Computed values

Within DFT (PBEsol), MoHf₅N₆ [P6̄2m] is found to have a single-crystal elastic constant C33 of 569.4 GPa, a single-crystal elastic constant C44 of 122.0 GPa, a Voigt-Reuss-Hill Poisson ratio ν_VRH of 0.263, a longitudinal sound velocity vl (polycrystalline) of 6.129 km/s, a transverse sound velocity vt of the polycrystalline aggregate of 3.474 km/s and a Debye temperature from elastic constants of 515.1 K.
SrAg2GaSi [I4mm] was studied in r2SCAN meta-GGA, where its single-crystal elastic constant C33 equals 114.3 GPa, its single-crystal elastic constant C44 equals 36.12 GPa, its Voigt-Reuss-Hill Poisson ratio ν_VRH equals 0.294, its longitudinal sound velocity vl (polycrystalline) equals 4.250 km/s, its transverse sound velocity vt of the polycrystalline aggregate equals 2.297 km/s and its Debye temperature from elastic constants equals 276.8 K.
Ga₂ZnSiAs₄ [I4̄2m] was studied in r2SCAN meta-GGA, where its single-crystal elastic constant C33 equals 117.7 GPa, its single-crystal elastic constant C44 equals 62.03 GPa, its Voigt-Reuss-Hill Poisson ratio ν_VRH equals 0.234, its longitudinal sound velocity vl (polycrystalline) equals 5.266 km/s, its transverse sound velocity vt of the polycrystalline aggregate equals 3.104 km/s and its Debye temperature from elastic constants equals 364.9 K.
Sc₅Sb₄S [I4/mmm] was studied in DFT (PBEsol), where its single-crystal elastic constant C33 equals 182.0 GPa, its single-crystal elastic constant C44 equals 27.65 GPa, its Voigt-Reuss-Hill Poisson ratio ν_VRH equals 0.267, its longitudinal sound velocity vl (polycrystalline) equals 4.932 km/s, its transverse sound velocity vt of the polycrystalline aggregate equals 2.780 km/s and its Debye temperature from elastic constants equals 323.6 K.
Within DFT (PBEsol), Y4ScSe4 [I4/m] is found to have a single-crystal elastic constant C33 of 190.5 GPa, a single-crystal elastic constant C44 of 18.83 GPa, a Voigt-Reuss-Hill Poisson ratio ν_VRH of 0.311, a longitudinal sound velocity vl (polycrystalline) of 4.638 km/s, a transverse sound velocity vt of the polycrystalline aggregate of 2.430 km/s and a Debye temperature from elastic constants of 280.9 K.
Within DFT (PBEsol), CoMn₃Mo₂ [R3̄m] is found to have a single-crystal elastic constant C33 of 512.1 GPa, a single-crystal elastic constant C44 of 137.0 GPa, a Voigt-Reuss-Hill Poisson ratio ν_VRH of 0.295, a longitudinal sound velocity vl (polycrystalline) of 7.175 km/s, a transverse sound velocity vt of the polycrystalline aggregate of 3.867 km/s and a Debye temperature from elastic constants of 563.6 K.
Within DFT (PBEsol), Ta2NbSi2 [P4/mbm] is found to have a single-crystal elastic constant C33 of 310.7 GPa, a single-crystal elastic constant C44 of 147.2 GPa, a Voigt-Reuss-Hill Poisson ratio ν_VRH of 0.266, a longitudinal sound velocity vl (polycrystalline) of 5.885 km/s, a transverse sound velocity vt of the polycrystalline aggregate of 3.325 km/s and a Debye temperature from elastic constants of 441.3 K.
Within DFT (PBEsol), Mo₃WTa₂N₄ [P4mm] is found to have a single-crystal elastic constant C33 of 583.1 GPa, a single-crystal elastic constant C44 of 154.7 GPa, a Voigt-Reuss-Hill Poisson ratio ν_VRH of 0.274, a longitudinal sound velocity vl (polycrystalline) of 6.715 km/s, a transverse sound velocity vt of the polycrystalline aggregate of 3.748 km/s and a Debye temperature from elastic constants of 554.4 K.
Ti4SiC2S [P-6m2] was studied in DFT (PBEsol), where its single-crystal elastic constant C33 equals 358.4 GPa, its single-crystal elastic constant C44 equals 166.2 GPa, its Voigt-Reuss-Hill Poisson ratio ν_VRH equals 0.200, its longitudinal sound velocity vl (polycrystalline) equals 8.930 km/s, its transverse sound velocity vt of the polycrystalline aggregate equals 5.469 km/s and its Debye temperature from elastic constants equals 777.4 K.
SnIrMg [P4/nmm] was studied in r2SCAN meta-GGA, where its single-crystal elastic constant C33 equals 169.1 GPa, its single-crystal elastic constant C44 equals 17.43 GPa and its Voigt-Reuss-Hill Poisson ratio ν_VRH equals 0.320.
Within DFT (PBEsol), SnBa₄P [P4/mmm] is found to have a single-crystal elastic constant C33 of 53.21 GPa, a single-crystal elastic constant C44 of 5.74 GPa, a Voigt-Reuss-Hill Poisson ratio ν_VRH of 0.327, a longitudinal sound velocity vl (polycrystalline) of 2.869 km/s, a transverse sound velocity vt of the polycrystalline aggregate of 1.456 km/s and a Debye temperature from elastic constants of 141.0 K.
Within HSE06 hybrid DFT, SnZn₂AuSr [I4mm] is found to have a single-crystal elastic constant C33 of 91.42 GPa, a single-crystal elastic constant C44 of 20.00 GPa and a Voigt-Reuss-Hill Poisson ratio ν_VRH of 0.330.
Cd₃Mg₂S₃Te₂ [R3m] was studied in DFT (PBEsol), where its single-crystal elastic constant C33 equals 80.43 GPa, its single-crystal elastic constant C44 equals 12.22 GPa, its Voigt-Reuss-Hill Poisson ratio ν_VRH equals 0.358, its longitudinal sound velocity vl (polycrystalline) equals 3.936 km/s, its transverse sound velocity vt of the polycrystalline aggregate equals 1.851 km/s and its Debye temperature from elastic constants equals 205.3 K.
Within DFT (PBEsol), CrMoTa₄ [P4/mmm] is found to have a single-crystal elastic constant C33 of 336.2 GPa, a single-crystal elastic constant C44 of 32.22 GPa, a Voigt-Reuss-Hill Poisson ratio ν_VRH of 0.387, a longitudinal sound velocity vl (polycrystalline) of 4.476 km/s, a transverse sound velocity vt of the polycrystalline aggregate of 1.923 km/s and a Debye temperature from elastic constants of 256.0 K.
InCu₃Se₄ [I4̄2m] was studied in DFT (PBEsol), where its single-crystal elastic constant C33 equals 82.00 GPa, its single-crystal elastic constant C44 equals 23.03 GPa, its Voigt-Reuss-Hill Poisson ratio ν_VRH equals 0.395, its longitudinal sound velocity vl (polycrystalline) equals 3.970 km/s, its transverse sound velocity vt of the polycrystalline aggregate equals 1.651 km/s and its Debye temperature from elastic constants equals 199.3 K.
Pd₄TaMg₃ [P4/mmm] was studied in DFT (PBEsol), where its single-crystal elastic constant C33 equals 156.6 GPa, its single-crystal elastic constant C44 equals 82.09 GPa, its Voigt-Reuss-Hill Poisson ratio ν_VRH equals 0.299, its longitudinal sound velocity vl (polycrystalline) equals 4.739 km/s, its transverse sound velocity vt of the polycrystalline aggregate equals 2.537 km/s and its Debye temperature from elastic constants equals 338.1 K.
Within DFT (PBEsol), Zn₂Pd₉W [P4/mmm] is found to have a single-crystal elastic constant C33 of 247.4 GPa, a single-crystal elastic constant C44 of 100.8 GPa and a Voigt-Reuss-Hill Poisson ratio ν_VRH of 0.334.
Bi₂TiHf₃P₂ [P3m1] was studied in DFT (PBEsol), where its single-crystal elastic constant C33 equals 193.1 GPa, its single-crystal elastic constant C44 equals 109.0 GPa and its Voigt-Reuss-Hill Poisson ratio ν_VRH equals 0.263.
ScTiSnN [P63mc] was studied in DFT (PBEsol), where its single-crystal elastic constant C33 equals 265.7 GPa, its single-crystal elastic constant C44 equals 92.68 GPa, its Voigt-Reuss-Hill Poisson ratio ν_VRH equals 0.229, its longitudinal sound velocity vl (polycrystalline) equals 6.448 km/s, its transverse sound velocity vt of the polycrystalline aggregate equals 3.822 km/s and its Debye temperature from elastic constants equals 509.0 K.
Within DFT (PBEsol), Ga₃ZnCa [I4̄m2] is found to have a single-crystal elastic constant C33 of 147.2 GPa, a single-crystal elastic constant C44 of 43.42 GPa, a Voigt-Reuss-Hill Poisson ratio ν_VRH of 0.245, a longitudinal sound velocity vl (polycrystalline) of 4.553 km/s, a transverse sound velocity vt of the polycrystalline aggregate of 2.647 km/s and a Debye temperature from elastic constants of 329.2 K.
SrAgCuGe2 [I-4m2] was studied in DFT (PBEsol), where its single-crystal elastic constant C33 equals 134.7 GPa, its single-crystal elastic constant C44 equals 41.35 GPa and its Voigt-Reuss-Hill Poisson ratio ν_VRH equals 0.283.
Within DFT (PBEsol), Co4Ga3Al [P4/mmm] is found to have a single-crystal elastic constant C33 of 270.3 GPa, a single-crystal elastic constant C44 of 130.2 GPa, a Voigt-Reuss-Hill Poisson ratio ν_VRH of 0.307, a longitudinal sound velocity vl (polycrystalline) of 6.080 km/s, a transverse sound velocity vt of the polycrystalline aggregate of 3.209 km/s and a Debye temperature from elastic constants of 474.6 K.
ZrHfN₂O [I4mm] was studied in DFT (PBEsol), where its single-crystal elastic constant C33 equals 273.1 GPa, its single-crystal elastic constant C44 equals 19.29 GPa, its Voigt-Reuss-Hill Poisson ratio ν_VRH equals 0.383, its longitudinal sound velocity vl (polycrystalline) equals 5.984 km/s, its transverse sound velocity vt of the polycrystalline aggregate equals 2.607 km/s and its Debye temperature from elastic constants equals 338.8 K.
Within DFT (PBEsol), Cs2CaCl2I2 [I4/mmm] is found to have a single-crystal elastic constant C33 of 26.56 GPa, a single-crystal elastic constant C44 of 2.77 GPa, a Voigt-Reuss-Hill Poisson ratio ν_VRH of 0.306, a longitudinal sound velocity vl (polycrystalline) of 2.589 km/s, a transverse sound velocity vt of the polycrystalline aggregate of 1.368 km/s and a Debye temperature from elastic constants of 133.9 K.
ScCoGe [P-62m] was studied in DFT (PBEsol), where its single-crystal elastic constant C33 equals 211.8 GPa, its single-crystal elastic constant C44 equals 103.1 GPa, its Voigt-Reuss-Hill Poisson ratio ν_VRH equals 0.270, its longitudinal sound velocity vl (polycrystalline) equals 6.150 km/s, its transverse sound velocity vt of the polycrystalline aggregate equals 3.452 km/s and its Debye temperature from elastic constants equals 466.7 K.
In₃CuSr [I4mm] was studied in DFT (PBEsol), where its single-crystal elastic constant C33 equals 79.42 GPa, its single-crystal elastic constant C44 equals 31.43 GPa, its Voigt-Reuss-Hill Poisson ratio ν_VRH equals 0.288, its longitudinal sound velocity vl (polycrystalline) equals 3.622 km/s, its transverse sound velocity vt of the polycrystalline aggregate equals 1.978 km/s and its Debye temperature from elastic constants equals 227.2 K.
Pd₃Se₂ [R32] was studied in DFT (PBEsol), where its single-crystal elastic constant C33 equals 162.8 GPa, its single-crystal elastic constant C44 equals 36.60 GPa, its Voigt-Reuss-Hill Poisson ratio ν_VRH equals 0.354, its longitudinal sound velocity vl (polycrystalline) equals 4.236 km/s, its transverse sound velocity vt of the polycrystalline aggregate equals 2.015 km/s and its Debye temperature from elastic constants equals 255.9 K.
CuCo₂Ti₂ [P4/mbm] was studied in r2SCAN meta-GGA, where its single-crystal elastic constant C33 equals 295.5 GPa, its single-crystal elastic constant C44 equals 68.61 GPa, its Voigt-Reuss-Hill Poisson ratio ν_VRH equals 0.323, its longitudinal sound velocity vl (polycrystalline) equals 6.117 km/s, its transverse sound velocity vt of the polycrystalline aggregate equals 3.126 km/s and its Debye temperature from elastic constants equals 444.0 K.
Within r2SCAN meta-GGA, NiTa [P4/nmm] is found to have a single-crystal elastic constant C33 of 341.9 GPa, a single-crystal elastic constant C44 of 107.5 GPa, a Voigt-Reuss-Hill Poisson ratio ν_VRH of 0.329, a longitudinal sound velocity vl (polycrystalline) of 4.966 km/s, a transverse sound velocity vt of the polycrystalline aggregate of 2.507 km/s and a Debye temperature from elastic constants of 345.2 K.
Experimentally, Y2O3 (Ia-3) has a longitudinal speed of sound of 6.931 km/s (polycrystal, 99.7% dense, ultrasonic). Experimentally, Y2O3 (cubic, Ia-3) has a Poisson's ratio of 0.292 (polycrystal, 298 K, resonance), a transverse speed of sound of 3.609 km/s (polycrystal, 298 K, resonance) and a Debye temperature of 465 K (single crystal). Y2O3 [C2/m] was studied in HISS, where its single-crystal elastic constant C33 equals 194.0 GPa, its single-crystal elastic constant C44 equals 93.51 GPa, its Voigt-Reuss-Hill Poisson ratio ν_VRH equals 0.344, its longitudinal sound velocity vl (polycrystalline) equals 6.439 km/s, its transverse sound velocity vt of the polycrystalline aggregate equals 3.137 km/s and its Debye temperature from elastic constants equals 442.1 K.
SrMgAu2Zn2 [P-3m1] was studied in DFT (PBEsol), where its single-crystal elastic constant C33 equals 76.89 GPa, its single-crystal elastic constant C44 equals 19.90 GPa, its Voigt-Reuss-Hill Poisson ratio ν_VRH equals 0.318, its longitudinal sound velocity vl (polycrystalline) equals 3.465 km/s, its transverse sound velocity vt of the polycrystalline aggregate equals 1.792 km/s and its Debye temperature from elastic constants equals 218.0 K.
TaNbC [P3m1] was studied in DFT (PBEsol), where its single-crystal elastic constant C33 equals 484.7 GPa, its single-crystal elastic constant C44 equals 107.0 GPa and its Voigt-Reuss-Hill Poisson ratio ν_VRH equals 0.285.